Simulation summary

compound & symmetry & case & functional & remark & result & observed \\
\hline
C4 Ge1 Si4 Sn1 & P3m1 & - & DFT-PBE & - & unit cell dimension a 3.299 angstrom; unit-cell parameter c 14.19 angstrom & - \\
Al4 As3 Ga1 Sb2 & Cm & Pb(Al) (next to 3 As and 1 Sb), 1/12 substitution & PBE+D3(BJ) & doubtful: it includes the strain energy of another functional's geometry & ΔE_sub 1.56 eV & - \\
Ge1 O4 Si1 & P2_1 & (100) surface plane, 4.4 Å thick layer & vdW-DF & - & E_vac − E_VBM 8.40 eV & - \\
Bi1 F2 N2 Sb1 & C2/c & freestanding sheet, layer number N = 1 & DFT (LDA) & - & E_vac − E_VBM 6.75 eV & - \\
Hg1 Mg1 S2 & R3m & As(S) (next to 1 Hg and 3 Mg), 1/14 substitution & DFT-PBE & - & ΔE_sub 2.73 eV & - \\
fluorite-type magnesium difluoride & - & - & DFT-PBEsol & - & volume 10.0 Å³/atom & MgF2 (P42/mnm): volume = 10.88 Å³/atom (diffraction) \\
N2 Nb1 Ta1 & P-6m2 & (11-20) surface plane, 8.9 Å thick layer & DFT-PBE & - & surface formation energy 2.46 J/m^2 & - \\
HfO2 & P42/nmc & (100) surface, 12.4 Å film & HSE06@PBE & - & computed direct band gap 5.295 eV & bulk HfO2 (monoclinic, P21/c): smallest direct gap = 5.61 eV (powder, 300 K, diffuse reflectance) \\
CsGeBr3 & I4/mcm & - & PET-OMAD-S (machine-learned potential) & - & volume 32.7 Å³/atom & - \\
Pt1 Se8 Zr3 & - & freestanding sheet & HSE06@PBE & - & EA 4.74 eV & - \\
GeP & - & sheet & DFT-PBE & - & E_f -0.02 eV/atom & - \\
As2 Ga3 P1 & P6_3mc & (10-10) surface plane, 10.2 Å thick layer & HSE06@PBE & - & EA 3.59 eV & - \\
rhombohedral LN & R3c & (11-20) surface plane, 10.4 Å thick layer & PW91 & - & EA 3.60 eV & LiNbO3 (R3c): electron affinity = 1.5 eV \\
Bi1 Cd1 Cl1 O2 & P2_1/m & freestanding sheet, layer number N = 1 & DFT (LDA) & - & E_f -1.13 eV/atom & - \\
galena (lead sulphide) & - & (001) surface plane, 12.0 Å thick layer & DFT-PBE & - & computed bandgap energy 1.34 eV & bulk PbS (Fm-3m): band gap = 0.42 eV (300 K) \\
Bi2 Sb1 Se3 & P-3m1 & - & DFT-r2SCAN & - & density of states N(E) averaged over approximately EF ± 0.4 eV 0.508 states/eV per atom & - \\
r-TiAl2 & - & (001) surface plane, 12.1 Å thick layer & DFT-r2SCAN & - & work function φ 4.35 eV & - \\
B2 TiCo & - & (110) surface plane, 6.3 Å thick layer & DFT-r2SCAN & doubtful & magnetization M 0.10 Bohr magnetons per atom & - \\
Na1 O12 Rb1 Ta4 & F-43m & - & DFT-PBE & - & E_f -2.46 eV/atom & - \\
tin(IV) sulfide & - & freestanding sheet & HSEsol & - & EA 5.13 eV & - \\
Cd2 S5 Zn3 & R3m & (11-20) surface plane, 5.9 Å thick layer & MACE-MPA-0 (machine-learned potential) & - & surface formation energy 0.36 J/m^2 & - \\
Fe1 P1 Te3 & C2/m & freestanding sheet, 2L & optB88-vdW & doubtful & work function φ 4.69 eV & - \\
gallium(II) selenide & - & I(Se) in a sheet, 1/18 substitution & DFT-PBEsol & doubtful & ΔE_sub 1.53 eV & - \\
strontium sulphide & - & thin (001)-oriented layer, about 12 Å thick, with magnesium in place of the outermost strontium & revPBE & - & EA 4.03 eV & - \\